Computed values

formula	space group	system	functional	result	experimental value
gallium monoselenide (GaSe)	P-6m2	isolated sheet, 1L	r2SCAN+rVV10	calculated energy band gap 2.5 eV	GaSe (trilayer, P-6m2): band gap 2.3 eV (few layers, film, 3 layers, scanning tunnelling spectroscopy)
Sn8AuNi	C222	(010) face, film thickness 5.8 Å	DFT (PBE)	E_vac − EF 4.2 eV	-